LDA run on Si (No. 63) finished: volume = 15.4 Å³ per atom; vs experiment: Si (Fd-3m): volume = 20.02 Å³/atom (298 K, diffraction)